Computed values

| Formula | Space group | Case | Method | Remark | Result | observed |
|---|---|---|---|---|---|---|
| Mg2ZnS3 | Cc | - | r²SCAN+rVV10 | no self-trapped carrier was found | E_ST (hole) 0.00 eV | - |
| Ga2SnTe | I-42d | - | HSE06 with spin-orbit coupling where it matters, at 300 K | - | hole density-of-states effective mass (HSE06) 0.53 m_e | - |
| zincospiroffite (Zn2Te3O8) | - | - | HSE | - | calculated band-gap energy 4.75 eV | band gap = 3.75 eV (single crystal, optical absorption) |
| InCu2BSe4 | #82 | neutral Se monovacancy (V_Se) | r²SCAN | - | change in net magnetic moment per vacancy 0.00 μB | - |
| Os3Th7 | #186 | - | r²SCAN | - | G 27 GPa; Young's modulus 73 GPa | - |
| Cu2CdGeTe2Se2 | Fmm2 | - | HSE | - | calculated band-gap energy 0.60 eV | - |
| CaGe | Cmcm | - | r²SCAN | - | bulk modulus B_0 52 GPa | - |
| olivine-type SmNaGeO4 | - | neutral O monovacancy (V_O) | r²SCAN | 4f moments left out | change in net magnetic moment per vacancy 0.00 μB | - |
| HfZrTc2 | Fm-3m | (310) surface | r²SCAN | - | workfunction 3.74 eV | - |
| RuZr5Ba24O36 | #147 | - | r²SCAN | the magnetic order is undecided | net magnetic moment μ 0.03 μB/atom | - |
| Y5Ir2 | C2/c | - | r²SCAN | - | net magnetic moment μ 0.00 μB/atom | - |
| TiTa3Nb6 | P21/m | - | r²SCAN | - | bulk modulus B_0 172 GPa | - |
| Be17Zr2 | #166 | - | RPBE | −3.18 eV and −3.29 eV on other faces | DFT (RPBE) adsorption energy for S* -2.73 eV | - |
| W2Nb2Ta(110) slab | #139 | - | r²SCAN | on (110), next to Nb, Ta and W | r2SCAN final-state (FS) energy of H2 split into neighbouring adsorbates -2.12 eV | - |
| ZnPd2Zr(121) slab | #59 | - | r²SCAN | - | workfunction 4.15 eV | - |
| Nb2BaO6(100) slab | #55 | - | r²SCAN | - | surface energy γ 0.77 J/m2 | - |
| Tl3Cu3Ta2S8 | C2 | (100) surface | r²SCAN | - | IP 5.77 eV | - |
| Cd7Mg8BaO16 | #2 | - | r²SCANh | - | calculated band gap including spin-orbit coupling 2.89 eV; mass per unit volume 6.18 g/cm³; E_hull (compound itself excluded from the hull) 126 meV per atom | - |
| GaCoLu | #62 | - | r²SCAN+rVV10 | - | average volume per atom 16.8 Å3/atom | - |
| Ti2ErNaO6 | #31 | - | r²SCAN | 4f moments left out | net magnetic moment μ 0.00 μB/atom | - |
| Sm5Ga2Te2 | Cmce | - | r²SCAN | 4f moments left out | net magnetic moment μ 0.33 μB/atom | - |
| Ca26NaO27 | #225 | - | r²SCAN0 | - | mass per unit volume 3.38 g/cm³; E_hull (compound itself excluded from the hull) 37 meV per atom | - |
| Sc2BaS4 | #62 | - | r²SCAN, averaged at 300 K, over all directions | - | average effective mass of holes 0.87 m_e | - |
| Ni4La2Ge3As | #99 | - | r²SCAN | - | ΔH_f -0.76 eV atom⁻¹ | - |